Simulation summary

When tin carbide (SnC) (space group P42/mnm, #136) (-0.5% uniaxial strain along [001]) is calculated with DFT (r2SCAN), the calculated VBM–CBM gap is 1.27 eV.
We ran r2SCAN+D3(BJ)-ATM on HIK2Se (space group P21/m, #11) and found that its static dielectric constant ε_0 is 5.2.
When wurtzite beryllium sulfide (-1.5% biaxial strain in the (11-20) plane) is calculated with DFT (r2SCAN) (remark: without LO-TO splitting), the highest phonon wavenumber at q = 0 (without LO–TO splitting) is 625 1/cm.
When the lanthanum copper antimonide LaCuSb (space group P63/mmc, #194) is calculated with DFT-PBEsol, the frequency of the lowest Γ-point optical mode (negative values denote imaginary frequencies) is 50.78 1/cm, the ρ_ph(300 K) in the ab plane is 74.88 μΩ-cm, the c-axis electron-phonon resistivity at 300 K is 119.5 μΩ-cm, the λ is 0.703 and the conduction-electron mean free path at 300 K is 2.079 nm.
When KLi2P (space group R-3m) is calculated with DFT-PBEsol, the bulk modulus B is 24 GPa.
We ran DFT-PBEsol on AlGa2NP2 (space group I-4m2, #119) and found that its calculated VBM–CBM gap is 0.61 eV.
We ran DFT-PBEsol on the scandium bismuth selenide ScBiSe (space group I4/mmm, #139) and found that its single-crystal elastic constant C44 is 14.09 GPa, its Poisson's ratio (Voigt–Reuss–Hill average) is 0.325, its v_L (polycrystal) is 3.704 km s⁻¹, its transverse wave speed c_T in a polycrystalline solid is 1.887 km s⁻¹ and its elastic-constant Debye temperature T_D is 217.5 K.
Experiment gives BN (hexagonal (h-BN), P63/mmc) a smallest direct gap of 6.45 eV (film, doped, 300 K, photocurrent excitation spectroscopy). When r-boron nitride (+3% uniaxial strain along [11-20], other dimensions held) is calculated with hybrid DFT (HSE06), the calculated min. direct gap is 5.975 eV.
We ran DFT-PBEsol on BaHMgSb (space group P3m1, #156) and found that its volume per atom is 24.4 Å3/atom.
When Ga5P4Sb (space group I-4m2) is calculated with vdW-DF3-opt2, the formation energy from the elements is -0.30 eV/atom.
We ran DFT (LDA) on stannite Cu2ZnGeSe4 (space group I-42m) (remark: without LO-TO splitting) and found that its highest phonon wavenumber at q = 0 (without LO–TO splitting) is 266 1/cm.
We ran hybrid DFT (HSE06) on ordered BeCd0.5Zn0.5Se2 (space group P3m1, #156) (remark: doubtful: it includes the strain energy of another functional's geometry) and found that its formation energy from the elements is -0.78 eV/atom.
We ran DFT (r2SCAN) on Ta2VN3 (space group P-62c) and found that its ρ_ph(300 K) in the ab plane is 19.23 μΩ-cm, its c-axis electron-phonon resistivity at 300 K is 16.57 μΩ-cm, its λ is 0.102 and its conduction-electron mean free path at 300 K is 22.93 nm.
When ordered Mg0.125Cd0.875S0.125Se0.875 (space group P3m1, #156) is calculated with PET-MAD-S 1.6 (machine-learned potential) (remark: without LO-TO splitting), the highest phonon wavenumber at q = 0 (without LO–TO splitting) is 309 1/cm.
When Ta5V (space group P4/mmm) (-1.5% uniaxial strain along [110]) is calculated with PET-OMat-S (machine-learned potential), the E_strain is 1.175 meV/atom and the axial stress under uniaxial loading (tensile positive) is -1.427 GPa.
We ran HISS on BiBr3Cl3Li2Rb (space group P1, #1) (+1% biaxial strain in the (100) plane) and found that its calculated min. direct gap is 4.861 eV.
When ordered PbSe0.5Te0.5 (space group Pmm2, #25) (+2.4% uniaxial strain along [010]) is calculated with DFT (r2SCAN) (remark: without LO-TO splitting), the highest phonon wavenumber at q = 0 (without LO–TO splitting) is 94 1/cm.
In the lab, unstrained VPd2 (Immm) shows a volume of 14.18 Å³/atom (diffraction). We ran AM05 on the V-Pd compound VPd2 (space group Immm, #71) (-2.4% uniaxial strain along [001]) and found that its volume per atom is 13.7 Å3/atom.
We ran DD-RSH-CAM on LaS2 (space group C2/m) and found that its calculated min. direct gap is 3.727 eV.
We ran DFT (r2SCAN) on the yttrium indium nitride Y3InN (space group Pm-3m, #221) (+1.5% biaxial strain in the (001) plane) and found that its volume per atom is 22.8 Å3/atom.
When ordered Sr0.5Ca0.5Mg2SiSn (space group Amm2, #38) is calculated with BEEF-vdW, the formation energy from the elements is -0.30 eV/atom.
When CrN (Fm-3m) is measured, the volume is 8.92 Å³/atom (diffraction). When chromium nitride (CrN) (space group P-62m, #189) is calculated with DFT (r2SCAN), the volume per atom is 8.9 Å3/atom.
When WMoS3Se (space group P3m1) (+3.6% uniaxial strain along [0001]) is calculated with r2SCAN+D3(BJ), the E_strain is 2.939 meV/atom and the axial stress under uniaxial loading (tensile positive) is 1.421 GPa.
We ran DFT (r2SCAN) on scandium monosilicide (ScSi) (space group Cmcm, #63) (on the lattice of YSi) (remark: without LO-TO splitting) and found that its highest phonon wavenumber at q = 0 (without LO–TO splitting) is 290 1/cm.
We ran PET-OMAD-S (machine-learned potential) on ordered RbMgP0.5As0.5 (space group P4mm, #99) and found that its single-crystal elastic constant C44 is 12.40 GPa, its Poisson's ratio (Voigt–Reuss–Hill average) is 0.225, its v_L (polycrystal) is 3.851 km s⁻¹, its transverse wave speed c_T in a polycrystalline solid is 2.293 km s⁻¹ and its elastic-constant Debye temperature T_D is 251.5 K.
When the tin silicide SnSi2 (space group I-4m2, #119) (+2% biaxial strain in the (001) plane) is calculated with GW (G0W0@r2SCAN), the calculated min. direct gap is 0.691 eV.
When the sodium lithium silver carbide Na2LiAg3C6 (space group R32, #155) is calculated with DFT (r2SCAN), the formation energy from the elements is 0.33 eV/atom.
When ordered In0.25Ga0.75P0.75Sb0.25 (space group P3m1, #156) (at 3 GPa) is calculated with PBE0, the calculated VBM–CBM gap is 1.00 eV.
We ran DFT-PBEsol on ordered NbRhSb0.25P0.75 (space group P-43m, #215) and found that its volume per atom is 17.1 Å3/atom.
We ran hybrid DFT (HSE06) on WC-type ruthenium monoboride (-2% biaxial strain in the (10-10) plane) and found that its volume per atom is 9.6 Å3/atom.
We ran hybrid DFT (HSE06) on the Pt-Al compound Pt2Al3 (space group I4/mmm, #139) and found that its volume per atom is 14.7 Å3/atom.
When MgZrPdAg (space group F-43m) is calculated with DFT (r2SCAN), the volume per atom is 18.1 Å3/atom.